Relaxed structures from a DFT study of Be on Ti's site in SrTiO3 (Pm-3m)

They can include metastable forms and reference structures, such as a clean host or a free molecule. Learned potentials proposed many of the starting structures, and made any amorphous part.

A periodic cell (BeO36Sr12Ti11, charge -2), relaxed in r2SCAN with forces of up to 0.22 eV/Å left:
60
Lattice="3.9067 7.8133 3.9067 3.9067 3.9067 -7.8133 -3.9067 7.8133 -3.9067" pbc="T T T"
Sr 0.102 11.815 -11.616
O 1.879 11.639 -9.675
Sr 0.071 11.782 -7.886
O 2.046 13.786 -7.852
O 1.993 5.937 -7.822
Sr 0.017 7.814 -7.814
O 1.925 9.621 -7.812
O -1.807 7.807 -5.99
O 2.094 11.716 -5.994
O -0.012 13.555 -5.983
O 3.894 9.577 -5.888
Ti 1.957 9.744 -5.876
O 0.003 9.931 -5.895
Ti 1.97 13.675 -5.925
O 3.895 17.452 -5.895
Ti 1.993 5.882 -5.836
O 3.808 5.995 -5.791
O 1.732 7.82 -5.77
Ti -1.927 9.769 -5.821
O 5.688 11.699 -5.812
O 3.895 13.797 -5.813
O 1.811 15.62 -5.798
O 1.959 2.029 -3.955
O -1.975 9.703 -4.002
O 1.824 5.781 -3.907
O -1.901 5.926 -3.921
Sr 3.948 7.786 -3.924
O 5.799 9.687 -3.91
O 1.939 9.861 -3.916
Sr -0.019 11.689 -3.886
Sr 3.916 11.707 -3.92
O 1.849 13.571 -3.942
Sr -0.067 7.875 -3.816
O 3.862 13.508 -2.058
Ti 1.947 5.84 -1.96
O 2.028 7.81 -2.041
O -0.032 9.699 -1.958
O -1.783 11.694 -1.969
O 5.957 11.715 -2.047
Ti 1.988 13.68 -1.981
O 1.804 3.908 -1.926
Ti -1.932 5.911 -1.937
O 0.005 5.94 -1.89
Ti 1.901 9.774 -1.943
Ti 5.844 9.782 -1.928
O 3.875 9.889 -1.941
O 1.803 11.721 -1.888
O -0.003 13.83 -1.894
Be -1.573 10.101 -1.622
O 2.028 5.886 -0.008
Sr -0.013 7.83 -0.033
Sr 3.915 7.806 0.01
O 1.902 9.668 -0.011
Sr 3.906 11.713 -0.002
Sr 0.071 11.779 0.046
Sr 0.094 3.831 0.07
O 2.065 11.672 1.836
O 3.897 9.602 1.896
Ti 1.993 5.825 1.983
Ti 1.975 9.763 1.969

A periodic cell (BeO36Sr12Ti11), relaxed in r2SCAN with forces of up to 0.24 eV/Å left:
60
Lattice="3.9067 7.8133 3.9067 3.9067 3.9067 -7.8133 -3.9067 7.8133 -3.9067" pbc="T T T"
O 1.102 12.774 -9.802
Be 2.312 13.885 -9.401
O 2.003 9.949 -7.877
O 2.061 5.832 -7.805
Sr -0.06 11.705 -7.821
Sr 3.919 15.621 -7.755
O 2.156 13.741 -7.747
O 0.065 9.86 -5.977
O 2.096 3.92 -5.869
Ti 1.864 5.809 -5.888
O -1.803 7.789 -5.93
O 1.908 7.8 -5.945
O 3.94 9.59 -5.858
Ti 5.856 9.602 -5.86
Ti -1.982 9.723 -5.861
Ti 1.94 9.757 -5.916
O 0.02 13.536 -5.928
Ti 5.848 13.541 -5.859
Ti 1.946 13.644 -5.916
O 3.991 17.504 -5.873
O 2.138 11.709 -5.828
O 5.745 11.68 -5.849
O 1.874 15.627 -5.802
O 3.922 5.971 -5.703
O 3.965 13.805 -5.739
O -1.821 9.873 -4.103
O 1.983 1.99 -3.97
Sr -0.029 7.857 -3.962
O 1.872 5.937 -3.921
O -1.913 6 -3.854
Sr 3.904 7.793 -3.879
O 1.92 9.741 -3.907
O 5.885 9.733 -3.907
Sr 7.768 11.65 -3.942
Sr -0.031 11.658 -3.937
Sr 3.873 11.651 -3.928
O 1.916 13.622 -3.883
Sr 3.85 15.611 -3.916
O 1.768 3.959 -2.07
Ti -1.917 5.676 -1.952
Ti 1.893 5.843 -1.995
O -0.027 6.179 -1.95
Ti 1.849 9.711 -1.959
O 3.92 9.89 -1.972
O 3.906 13.515 -2.005
Ti 1.903 13.648 -2.002
O -1.727 3.901 -1.936
O 2.148 7.818 -1.909
O -0.043 9.535 -1.925
Ti 5.816 9.742 -1.947
O -1.757 11.631 -1.892
O 1.81 11.7 -1.879
O 0.011 13.781 -1.927
Sr 3.894 11.635 -0.057
O 1.978 5.78 0.003
Sr 3.893 7.754 -0.018
O 1.928 9.756 0.026
Sr 0.127 3.73 0.082
Sr 0.054 7.774 0.053
O 3.918 9.591 1.905

A periodic cell (BeO36Sr12Ti11, charge +2), relaxed in r2SCAN with forces of up to 0.36 eV/Å left:
60
Lattice="3.9067 7.8133 3.9067 3.9067 3.9067 -7.8133 -3.9067 7.8133 -3.9067" pbc="T T T"
O 1.345 13.152 -10.338
O 0.074 9.848 -9.805
O 2.052 5.778 -7.815
Sr 3.861 7.813 -7.814
O -1.859 9.698 -7.811
O 1.928 9.942 -7.841
Sr -0.052 11.699 -7.788
Sr 3.951 11.662 -7.766
O 2.103 13.548 -7.821
Sr 3.979 15.663 -7.723
Ti -2.006 9.698 -5.99
Ti 1.84 5.791 -5.923
O 4.025 5.923 -5.851
O 1.924 7.784 -5.938
O 3.936 9.624 -5.896
Ti 1.923 9.749 -5.859
O 5.802 11.674 -5.902
O 0.032 13.581 -5.906
Ti 1.964 13.621 -5.931
O 1.98 15.618 -5.915
O 2.023 3.9 -5.791
O -1.853 7.817 -5.773
O 0.001 9.809 -5.753
O 2.053 11.692 -5.763
O 3.941 13.707 -5.764
Sr 0.05 7.78 -3.962
O 1.987 5.888 -3.927
Sr 3.917 7.774 -3.92
O 2.017 9.687 -3.891
O 5.829 9.825 -3.893
Sr -0.032 11.669 -3.901
Sr 3.851 11.65 -3.921
O 1.922 13.713 -3.88
Sr 3.855 15.565 -3.923
O -1.893 5.932 -3.845
O -2.188 9.913 -3.796
O 1.873 3.866 -1.957
Ti 1.944 5.836 -1.978
O -0.018 9.604 -1.989
Ti 1.876 9.715 -1.953
Ti 5.812 9.741 -2.013
Ti 1.892 13.645 -1.999
O 3.92 13.588 -1.997
O -1.874 3.895 -1.895
Ti -1.946 5.681 -1.947
O -0.015 6.035 -1.921
O 2.07 7.778 -1.885
O 3.933 9.802 -1.888
O 1.887 11.706 -1.929
O 0.02 13.748 -1.909
O -1.727 11.674 -1.753
Be -1.457 10.103 -1.499
Sr 3.893 7.739 -0.058
O 2.003 5.744 0.013
O 1.887 9.784 0.012
Sr 3.881 11.658 -0.049
O 3.911 9.657 1.847
Ti 1.937 5.712 1.934
Ti 1.932 9.624 1.928
Sr 3.804 7.704 3.798

A periodic cell (BeO36Sr12Ti11, charge +1, atomic moments summing to 0.9 μB), relaxed in r2SCAN with forces of up to 0.17 eV/Å left:
60
Lattice="3.9067 7.8133 3.9067 3.9067 3.9067 -7.8133 -3.9067 7.8133 -3.9067" pbc="T T T"
O 1.103 12.997 -9.932
O 0.089 9.76 -9.782
O -1.903 9.782 -7.854
O 1.976 9.952 -7.87
O 2.104 5.826 -7.793
Sr -0.06 11.676 -7.777
O 2.15 13.676 -7.774
Sr 3.945 15.645 -7.731
O 2.103 3.925 -5.855
Ti 1.821 5.805 -5.889
O -1.819 7.785 -5.938
O 1.894 7.796 -5.948
O 3.936 9.594 -5.873
Ti 5.855 9.609 -5.857
Ti -1.988 9.701 -5.882
Ti 1.943 9.742 -5.89
O 0.04 9.856 -5.906
Ti 5.85 13.534 -5.855
O 0.03 13.558 -5.927
Ti 1.955 13.628 -5.907
O 2.112 11.702 -5.822
O 5.766 11.671 -5.848
O 1.926 15.627 -5.833
O 3.949 5.999 -5.678
O 3.969 13.77 -5.732
Sr -0.007 7.852 -3.96
O -1.901 9.776 -4.038
O 1.922 5.916 -3.933
O -1.906 5.999 -3.852
O 1.954 9.739 -3.904
O 5.874 9.745 -3.902
Sr -0.035 11.647 -3.916
Sr 3.871 11.643 -3.919
O 1.914 13.618 -3.888
Sr 3.866 15.613 -3.915
Sr 3.913 7.832 -3.849
O 1.82 3.933 -2.027
Ti 1.923 5.844 -1.982
O 3.897 13.522 -2.009
Ti 1.889 13.641 -2.004
O -1.774 3.893 -1.928
Ti -1.912 5.672 -1.949
O -0.013 6.12 -1.949
O 2.122 7.811 -1.911
O -0.033 9.553 -1.933
Ti 1.863 9.719 -1.943
Ti 5.831 9.751 -1.947
O 3.931 9.868 -1.946
O -1.742 11.642 -1.873
O 1.829 11.701 -1.88
O 0.008 13.772 -1.93
Be -1.514 10.061 -1.552
Sr 0.103 3.784 0.049
O 1.99 5.785 0
Sr 3.909 7.755 -0.028
O 1.922 9.75 0.029
Sr 3.903 11.637 -0.036
Sr 0.056 7.764 0.056
O 3.921 9.616 1.883
Sr 3.845 7.716 3.828

A periodic cell (BeO36Sr12Ti11, charge +2), relaxed in r2SCAN with forces of up to 0.14 eV/Å left:
60
Lattice="3.9067 7.8133 3.9067 3.9067 3.9067 -7.8133 -3.9067 7.8133 -3.9067" pbc="T T T"
Ti 2.022 9.672 -9.689
O 0.056 9.821 -9.662
O 1.947 11.872 -9.668
O 2.482 13.129 -9.143
O 1.793 13.517 -7.911
O 2.058 9.802 -7.787
Sr -0.017 11.708 -7.757
Sr 0.018 7.834 -7.729
Sr 4.002 11.615 -7.662
Sr 3.942 15.667 -7.738
O 3.922 6.043 -6.067
O -0.017 9.82 -5.956
O 3.887 13.685 -5.968
O 2.02 3.936 -5.86
O 5.849 11.739 -5.857
O 1.987 15.63 -5.933
O -0.03 5.794 -5.754
Ti 2.049 5.904 -5.846
O -1.927 7.841 -5.823
O 1.862 7.848 -5.848
Ti -1.903 9.803 -5.785
Ti 1.971 9.789 -5.776
O 1.958 11.74 -5.785
Ti 5.891 13.624 -5.825
O 3.89 9.742 -5.714
Ti 2.027 13.676 -5.704
Sr 0.093 3.926 -3.869
O 2.062 5.909 -3.924
Sr 0.028 7.79 -3.916
Sr 3.99 7.774 -3.937
Sr -3.868 7.879 -3.869
O 5.973 9.788 -3.9
O -1.847 9.872 -3.88
Sr 3.999 11.745 -3.873
Sr 0.006 11.792 -3.912
O 2.039 13.716 -3.876
O 5.73 13.708 -3.927
O -2.036 5.967 -3.846
O 1.716 9.79 -3.83
Be -2.323 10.249 -2.407
O 3.931 9.803 -2.055
O -1.941 3.938 -1.95
O 1.942 3.955 -1.99
O 0 5.885 -2.029
O -1.866 11.708 -1.961
O 0.007 13.739 -2.017
O -0.016 1.974 -1.905
Ti 2.002 5.907 -1.932
O 3.933 5.935 -1.929
O 1.804 7.89 -1.931
Ti 2.154 9.786 -1.933
Ti 5.989 9.781 -1.905
O 1.784 11.7 -1.913
Ti 1.992 13.691 -1.845
Sr -0.028 3.998 -0.054
O 1.905 5.872 -0.008
O 1.903 9.789 -0.037
O 5.784 9.761 -0.024
Sr 3.967 7.826 0.074
Ti 2.033 5.808 2.016

A periodic cell (BeO36Sr12Ti11, charge -2), relaxed in r2SCAN with forces of up to 0.24 eV/Å left:
60
Lattice="3.9067 7.8133 3.9067 3.9067 3.9067 -7.8133 -3.9067 7.8133 -3.9067" pbc="T T T"
O -0.003 9.814 -9.811
Ti 1.922 9.779 -9.789
O 1.9 7.829 -9.602
Be 1.626 13.284 -9.462
O 1.911 13.455 -7.854
O 1.924 9.934 -7.817
Sr -0.049 11.646 -7.8
O 2.067 7.811 -6.056
O 2 15.613 -6.107
Ti 1.995 5.842 -5.857
O 0.009 5.937 -5.912
O 0.003 9.68 -5.884
Ti 1.955 9.748 -5.879
Ti 5.852 9.721 -5.857
O 3.892 9.904 -5.901
Ti 1.922 13.633 -5.935
O 3.886 13.609 -5.888
O 3.929 5.749 -5.813
Ti -1.971 9.759 -5.82
O 1.887 3.915 -5.688
O -2.025 7.802 -5.743
O 5.771 7.915 -5.703
O 1.844 11.718 -5.681
Sr 3.916 7.768 -3.955
O -1.988 9.902 -4.011
O 1.985 17.388 -3.971
O 1.904 6.06 -3.924
Sr -3.879 7.824 -3.9
Sr -0.09 7.872 -3.864
O 1.974 9.571 -3.935
O 5.861 10.008 -3.933
Sr 3.902 11.72 -3.938
O 5.893 13.502 -3.922
O 1.948 13.86 -3.944
Sr 3.913 15.611 -3.932
Sr -0.09 11.641 -3.844
O 1.997 3.913 -2.17
O 2.031 11.736 -2.165
O -1.955 7.83 -2.076
O -0.009 5.828 -1.952
Ti 1.936 5.864 -1.964
O 3.888 5.929 -1.993
O 3.928 9.702 -1.976
Ti 5.821 9.741 -1.967
O 0.06 9.812 -1.983
Ti 1.879 9.763 -1.979
O 0.012 13.617 -1.98
Ti 1.96 13.677 -2.008
O 1.914 7.811 -1.78
Sr -0.034 7.823 -0.054
Sr -0.07 11.66 -0.094
Sr 0.057 3.841 0.033
O 1.957 5.689 -0.038
Sr 3.909 7.81 -0.023
O 1.945 9.985 -0.023
Sr 3.885 11.728 -0.019
O 1.973 13.529 -0.019
O 2.016 7.865 1.723
Ti 1.954 9.754 1.917
O 3.896 9.843 1.874

A periodic cell (BeO78Sr26Ti25, charge -2), relaxed in r2SCAN:
130
Lattice="11.72 3.9067 0 0 11.72 -3.9067 3.9067 0 11.72" pbc="T T T"
O 2.045 7.74 -1.988
O 7.789 9.651 -1.995
Ti 5.835 9.75 -1.951
O 5.893 11.706 -2.024
O 11.696 13.527 -1.982
Ti 9.743 13.668 -1.955
O 5.739 7.785 -1.896
Ti 1.932 9.813 -1.941
O 3.9 9.8 -1.925
Ti 9.763 9.753 -1.938
O 11.696 9.849 -1.909
O 1.864 11.614 -1.905
O 9.635 11.699 -1.885
O 7.785 13.745 -1.946
O 1.924 1.913 -0.086
O 5.829 2.003 -0.004
Sr 3.869 3.865 0.036
Sr 7.799 3.896 0.005
O 1.982 5.833 0.01
O 5.768 5.778 -0.011
O 9.776 5.913 -0.015
Sr 3.891 7.795 0.004
Sr 7.815 7.799 -0.005
O 1.913 9.658 0.009
O 9.701 9.688 0.001
O 5.88 9.805 -0.009
Sr 3.869 11.74 -0.037
Sr 7.791 11.714 -0.004
Sr 11.722 11.702 -0.003
O 9.772 13.73 -0.007
Sr 0.066 0.08 0.082
Sr 11.79 7.734 0.065
O 9.827 3.883 1.884
O 7.752 5.738 1.887
Ti 5.883 5.861 1.949
Ti 9.809 5.865 1.949
O 5.955 7.81 1.88
O 3.886 9.624 1.927
O 11.701 9.607 1.915
Ti 1.945 9.734 1.946
O 2.074 11.718 1.872
O 9.901 11.711 1.877
O 7.809 13.518 1.916
Ti 9.773 13.669 1.945
O 3.857 1.905 1.975
Ti 5.788 1.962 1.979
O 2.082 3.868 1.979
O 5.733 3.903 2.01
Ti 1.969 5.79 1.979
O 3.875 5.98 2.003
O 11.61 5.962 2.013
O 1.799 7.796 2.009
O 9.583 7.818 2.019
Ti 5.852 9.769 1.953
Ti 9.764 9.754 1.959
O 7.792 9.909 1.989
O 5.695 11.706 1.97
O 11.707 13.813 1.96
Be 2.326 2.305 2.312
Sr 11.777 3.963 3.828
O 5.832 1.886 3.89
O 2.02 2.036 3.878
Sr 7.811 3.892 3.889
O 9.642 5.781 3.914
O 5.874 5.907 3.903
Sr 3.899 7.807 3.906
Sr 7.799 7.8 3.907
Sr 11.752 7.773 3.88
O 5.81 9.701 3.894
O 13.611 9.717 3.922
O 9.788 9.832 3.905
Sr 3.893 11.717 3.901
Sr 7.809 11.723 3.921
Sr 11.715 11.705 3.914
O 9.754 13.585 3.897
O 13.673 13.723 3.904
Sr 3.966 3.948 3.963
O 5.991 3.899 5.785
O 3.889 5.714 5.831
O 11.703 5.716 5.772
Ti 9.757 5.85 5.846
Ti 13.684 5.857 5.798
O 9.894 7.802 5.783
O 7.799 9.599 5.812
O 5.985 11.688 5.792
O 13.802 11.714 5.803
Ti 5.865 1.944 5.891
O 3.895 2.094 5.884
O 9.602 3.898 5.929
Ti 5.859 5.87 5.875
O 7.791 6.003 5.922
O 5.696 7.798 5.885
O 13.517 7.811 5.922
Ti 5.848 9.776 5.869
Ti 9.746 9.758 5.87
Ti 13.656 9.766 5.879
O 3.891 9.896 5.885
O 11.704 9.903 5.907
O 9.607 11.701 5.933
O 11.705 13.516 5.854
Ti 9.751 13.663 5.865
Ti 13.668 13.678 5.872
O 5.875 1.968 7.762
Sr 3.895 3.895 7.825
Sr 7.792 3.893 7.819
Sr 11.714 3.905 7.793
O 5.792 5.798 7.803
O 13.604 5.788 7.796
O 9.806 5.911 7.804
Sr 3.895 7.817 7.826
Sr 7.796 7.817 7.835
Sr 11.708 7.796 7.811
O 9.718 9.674 7.81
O 5.879 9.756 7.8
O 13.696 9.821 7.819
Sr 11.687 11.722 7.837
O 13.633 13.591 7.812
Sr 7.72 11.789 7.899
O 3.877 1.802 9.702
O 7.811 2.068 9.736
O 9.888 3.885 9.692
O 7.799 5.702 9.705
Ti 13.666 5.846 9.749
O 13.754 7.796 9.695
Ti 5.851 1.961 9.829
O 5.714 3.882 9.753
O 13.512 3.891 9.818
Ti 9.755 5.841 9.768
Ti 5.85 5.865 9.776
O 11.697 5.959 9.806

A periodic cell (BeO78Sr26Ti25), relaxed in r2SCAN:
130
Lattice="11.72 3.9067 0 0 11.72 -3.9067 3.9067 0 11.72" pbc="T T T"
O 5.682 7.839 -1.955
O 7.826 9.639 -1.977
Ti 9.791 9.733 -1.952
Ti 5.856 9.768 -1.966
O 3.88 10.06 -1.955
O 6.034 11.729 -1.965
O 9.684 11.735 -1.959
O 11.789 13.614 -1.974
Ti 9.741 13.651 -1.957
O 7.844 13.806 -1.951
O 0.034 6.025 -1.923
O 2.156 7.824 -1.91
Ti 1.975 9.599 -1.949
O 2.037 2.063 -0.182
O 1.976 9.985 -0.067
Sr 3.896 3.817 0.011
Sr 7.795 3.871 -0.023
O 2.024 5.761 -0.012
O 9.818 5.83 -0.007
O 5.826 5.85 -0.004
Sr 11.79 7.699 0.034
Sr 3.95 7.751 0.04
Sr 7.826 7.806 -0.022
O 5.891 9.769 -0.012
O 9.765 9.778 0.002
Sr 7.823 11.705 -0.008
Sr 11.706 11.671 0.017
O 9.825 13.662 -0.01
Sr 3.964 11.715 0.062
O 1.894 7.839 1.829
O 7.825 5.735 1.9
Ti 5.831 5.836 1.946
Ti 9.695 5.797 1.922
O 5.983 7.804 1.922
O 9.795 7.761 1.944
Ti 1.965 9.723 1.934
O 3.939 9.682 1.92
Ti 5.877 9.742 1.949
Ti 9.792 9.731 1.944
O 11.766 9.652 1.917
O 5.829 11.703 1.935
O 7.866 13.577 1.892
Ti 9.79 13.652 1.942
O 11.76 13.769 1.93
O 1.146 1.022 1.955
O 3.874 1.763 1.972
Ti 5.789 1.918 1.976
O 2.14 3.851 2.032
O 5.74 3.902 1.963
O 9.915 3.909 1.963
Ti 1.974 5.727 1.953
O 11.768 5.936 2.003
O 3.926 5.98 1.999
O 7.858 9.797 1.969
O 2.076 11.745 1.999
O 9.901 11.698 1.954
Be 2.327 2.183 2.328
O 5.86 1.955 3.889
Sr 7.813 3.873 3.908
Sr 11.691 3.881 3.924
O 5.93 5.901 3.904
O 9.71 5.854 3.905
Sr 3.917 7.806 3.916
Sr 7.83 7.803 3.908
Sr 11.769 7.77 3.898
O 5.871 9.737 3.899
O 9.821 9.75 3.899
O 13.664 9.814 3.899
Sr 3.922 11.703 3.889
Sr 7.841 11.709 3.885
Sr 11.747 11.701 3.895
O 13.708 13.635 3.878
O 9.826 13.665 3.881
O 2.155 2.065 3.967
Sr 3.977 3.928 3.979
O 5.988 3.928 5.837
O 3.935 5.785 5.824
O 11.742 5.784 5.777
Ti 13.71 5.836 5.806
Ti 9.795 5.851 5.828
O 7.835 9.661 5.842
O 6.013 11.718 5.779
O 9.677 11.719 5.847
Ti 9.768 13.665 5.839
Ti 5.887 1.94 5.898
O 9.707 3.906 5.859
Ti 5.89 5.864 5.876
O 7.834 5.971 5.907
O 9.887 7.816 5.856
O 13.611 7.85 5.891
O 5.782 7.852 5.907
Ti 5.872 9.768 5.855
Ti 9.784 9.758 5.852
Ti 13.685 9.753 5.861
O 3.931 9.897 5.857
O 11.742 9.878 5.885
O 13.812 11.732 5.875
O 11.751 13.554 5.854
Ti 13.671 13.659 5.852
O 3.956 2.04 5.951
O 5.972 1.964 7.745
Sr 3.898 3.88 7.795
Sr 7.85 3.884 7.789
Sr 11.744 3.898 7.772
O 5.844 5.922 7.806
O 9.835 5.877 7.808
O 13.615 5.911 7.822
Sr 3.881 7.792 7.797
Sr 7.869 7.781 7.777
Sr 11.736 7.802 7.798
O 9.761 9.769 7.808
O 13.727 9.786 7.824
Sr 11.721 11.717 7.813
Sr 7.823 11.757 7.779
O 13.7 13.695 7.805
Sr 15.602 15.62 7.779
O 5.894 9.937 7.859
O 5.728 3.92 9.631
O 3.915 1.821 9.68
O 7.875 2.082 9.688
O 9.94 3.916 9.741
O 13.556 3.909 9.725
O 7.829 5.714 9.71
Ti 9.778 5.841 9.749
Ti 13.678 5.845 9.722
Ti 5.869 1.904 9.776
Ti 5.872 5.749 9.756
O 11.725 6.027 9.813
O 13.842 7.828 9.791
O 9.767 1.962 11.71

A periodic cell (BeO78Sr26Ti25, charge +2), relaxed in r2SCAN:
130
Lattice="11.72 3.9067 0 0 11.72 -3.9067 3.9067 0 11.72" pbc="T T T"
O 1.929 7.818 -1.989
O 3.89 9.75 -1.988
Ti 9.755 9.787 -1.97
O 9.784 11.746 -2.005
O 5.666 11.777 -1.951
O 7.801 13.715 -2.03
Ti 2.012 9.625 -1.916
Ti 5.867 9.766 -1.949
O 7.781 9.88 -1.918
Ti 9.883 13.684 -1.949
O 11.757 13.729 -1.876
O 1.913 11.844 -1.834
Sr 11.616 7.923 -0.091
Sr 0.033 0.034 0.027
O 5.611 1.948 0.048
O 2.055 2.009 0.01
Sr 7.848 3.929 -0.016
Sr 3.907 3.951 -0.045
O 9.622 5.848 -0.015
O 1.885 5.89 -0.026
O 5.904 5.855 -0.005
Sr 3.938 7.775 0.039
Sr 7.795 7.823 0.01
O 2.012 9.745 0.013
O 5.806 9.758 0.009
O 9.782 9.804 -0.015
Sr 11.718 11.69 0.038
O 9.694 13.658 -0.017
Sr 3.976 11.596 0.136
Sr 7.841 11.7 0.051
Be 1.56 2.437 1.464
O 11.712 6.057 1.726
O 2.042 3.886 1.894
Ti 1.978 5.801 1.939
O 3.88 5.951 1.896
O 9.611 7.814 1.924
O 7.794 9.84 1.92
O 11.697 13.72 1.893
Ti 6.018 1.948 1.96
O 5.616 3.844 1.95
O 9.836 3.925 1.955
O 7.768 5.713 2.024
Ti 5.884 5.833 1.971
Ti 9.835 5.873 1.963
O 1.849 7.803 1.958
O 5.927 7.793 1.962
Ti 1.95 9.708 1.985
O 3.895 9.69 2.031
Ti 5.883 9.739 1.989
Ti 9.77 9.748 1.973
O 11.692 9.671 1.977
O 1.997 11.701 2.004
O 5.794 11.709 1.964
O 9.801 11.719 1.965
O 7.779 13.627 1.964
Ti 9.774 13.652 1.968
O 2.457 1.397 2.546
O 1.805 1.807 3.792
O 5.758 1.946 3.849
Sr 7.854 3.913 3.949
O 1.98 5.855 3.893
O 5.772 5.859 3.911
O 9.853 5.88 3.876
Sr 3.893 7.786 3.912
Sr 7.82 7.794 3.914
Sr 11.747 7.786 3.881
O 5.901 9.758 3.931
O 9.706 9.75 3.909
Sr 7.807 11.708 3.918
Sr 11.718 11.686 3.914
O 13.573 13.638 3.933
O 9.812 13.682 3.909
Sr 3.908 3.935 3.959
Sr 11.701 3.86 3.965
Sr 3.921 11.681 3.957
O 3.876 1.981 5.774
O 5.881 3.904 5.843
O 9.713 3.903 5.835
O 11.746 5.81 5.848
O 7.814 5.89 5.774
O 13.634 7.771 5.761
Ti 13.666 9.732 5.843
O 3.894 9.772 5.82
O 11.706 9.779 5.814
Ti 5.847 1.936 5.899
O 3.893 5.827 5.908
Ti 5.868 5.835 5.865
Ti 9.785 5.847 5.871
O 5.829 7.825 5.909
O 9.786 7.805 5.869
Ti 5.857 9.74 5.884
Ti 9.769 9.746 5.861
O 7.798 9.752 5.928
O 5.845 11.738 5.855
O 9.733 11.72 5.865
O 13.667 11.708 5.891
Ti 9.743 13.658 5.884
Ti 13.677 13.661 5.88
Ti 13.704 5.807 5.995
O 11.68 13.671 5.992
O 5.753 1.964 7.793
Sr 3.912 3.905 7.825
Sr 7.818 3.881 7.809
Sr 11.706 3.865 7.842
O 5.912 5.857 7.803
O 9.721 5.851 7.79
O 13.731 5.899 7.813
Sr 3.902 7.782 7.786
Sr 7.842 7.774 7.803
Sr 11.713 7.808 7.819
O 13.597 9.714 7.798
O 9.8 9.78 7.818
Sr 7.808 11.66 7.778
Sr 11.745 11.686 7.773
O 13.737 13.706 7.824
O 5.799 9.878 7.863
O 7.784 1.965 9.651
O 5.841 3.922 9.741
O 13.656 3.913 9.738
O 3.888 5.868 9.696
O 11.703 5.851 9.673
Ti 5.867 1.927 9.824
O 9.747 3.908 9.775
Ti 5.865 5.796 9.757
Ti 9.781 5.848 9.776
O 7.806 5.886 9.8
Ti 13.668 5.857 9.833
O 9.783 7.832 9.756
O 13.617 7.832 9.785
O 3.884 1.982 9.853

A periodic cell (BeO78Sr26Ti25, charge +1, atomic moments summing to 0.9 μB), relaxed in r2SCAN with forces of up to 0.11 eV/Å left:
130
Lattice="11.72 3.9067 0 0 11.72 -3.9067 3.9067 0 11.72" pbc="T T T"
Ti 1.979 9.61 -1.954
O 7.833 9.681 -1.978
Ti 5.856 9.788 -1.957
O 6.025 11.748 -1.963
O 9.73 11.754 -1.967
Ti 9.746 13.675 -1.958
O 11.802 13.696 -1.982
O 0.039 5.989 -1.907
O 2.117 7.832 -1.924
O 5.722 7.851 -1.939
Ti 9.784 9.75 -1.947
O 3.885 10.051 -1.943
O 7.852 13.82 -1.935
O 1.978 1.948 -0.138
O 1.964 10.009 -0.067
O 5.883 1.983 0
Sr 3.884 3.822 0.023
Sr 7.778 3.875 -0.035
O 2.037 5.791 0.003
O 5.801 5.847 0.001
O 9.897 5.847 0.015
Sr 3.943 7.768 0.039
Sr 7.811 7.833 -0.02
Sr 11.753 7.761 0.006
O 5.902 9.794 -0.005
O 9.764 9.795 0.004
Sr 7.827 11.721 -0.005
Sr 11.695 11.681 0.015
O 9.835 13.675 -0.007
Sr 3.975 11.723 0.065
O 1.107 1.293 1.833
O 1.886 7.851 1.825
O 7.81 5.733 1.876
Ti 9.638 5.813 1.919
O 5.993 7.814 1.906
O 9.752 7.785 1.942
Ti 1.964 9.736 1.937
O 3.936 9.692 1.919
O 11.764 9.656 1.914
O 7.859 13.598 1.899
O 11.755 13.78 1.947
O 3.883 1.794 1.96
Ti 5.801 1.94 1.981
O 5.739 3.919 1.986
O 9.93 3.935 1.968
Ti 1.962 5.77 1.966
Ti 5.802 5.853 1.957
O 3.925 6.012 2.018
Ti 5.877 9.746 1.956
Ti 9.776 9.735 1.954
O 7.854 9.83 1.979
O 5.825 11.715 1.977
O 9.899 11.714 1.958
Ti 9.783 13.654 1.95
O 2.167 3.882 2.055
O 11.764 6.029 2.112
Be 2.414 2.296 2.364
O 2.153 1.988 3.939
O 5.856 1.955 3.908
Sr 7.807 3.881 3.93
O 5.935 5.924 3.913
O 9.733 5.873 3.89
Sr 3.914 7.823 3.932
Sr 7.825 7.818 3.917
Sr 11.758 7.845 3.95
O 5.865 9.703 3.905
O 9.827 9.765 3.904
O 13.657 9.852 3.904
Sr 3.914 11.694 3.888
Sr 7.84 11.713 3.889
Sr 11.736 11.715 3.9
O 13.709 13.632 3.885
O 9.793 13.675 3.894
Sr 11.668 3.866 3.959
Sr 3.991 3.962 4.013
O 5.966 11.714 5.736
O 5.972 3.936 5.835
O 3.939 5.821 5.83
O 11.748 5.806 5.77
Ti 13.709 5.838 5.809
Ti 9.801 5.863 5.84
O 13.639 7.847 5.846
O 7.835 9.694 5.84
O 11.745 13.593 5.844
Ti 13.661 13.656 5.846
O 2.062 0.03 5.93
Ti 5.883 1.947 5.9
O 9.727 3.918 5.855
Ti 5.896 5.87 5.889
O 7.844 5.96 5.907
O 9.869 7.826 5.86
Ti 5.874 9.764 5.857
Ti 9.782 9.774 5.864
Ti 13.686 9.763 5.869
O 3.93 9.862 5.87
O 11.744 9.856 5.896
O 9.707 11.729 5.857
O 13.78 11.738 5.898
Ti 9.763 13.679 5.851
O 3.951 2.041 5.963
O 5.815 7.849 5.955
Sr 15.559 15.574 7.719
O 5.975 2.003 7.771
Sr 3.907 3.892 7.81
Sr 7.852 3.891 7.798
Sr 11.74 3.908 7.786
O 5.843 5.881 7.823
O 9.856 5.888 7.811
O 13.597 5.932 7.824
Sr 3.876 7.793 7.807
Sr 7.878 7.787 7.786
Sr 11.735 7.82 7.803
O 9.756 9.777 7.815
O 13.734 9.771 7.824
Sr 11.722 11.727 7.819
Sr 7.844 11.761 7.775
O 13.682 13.713 7.808
O 5.902 9.981 7.862
O 3.916 1.858 9.652
O 7.855 2.054 9.744
O 5.771 3.906 9.72
O 9.901 3.922 9.739
O 13.591 3.921 9.733
O 7.831 5.759 9.704
Ti 13.675 5.856 9.717
Ti 5.857 1.892 9.764
Ti 5.878 5.753 9.772
Ti 9.773 5.852 9.767
O 13.807 7.837 9.804
O 11.733 6.002 9.856
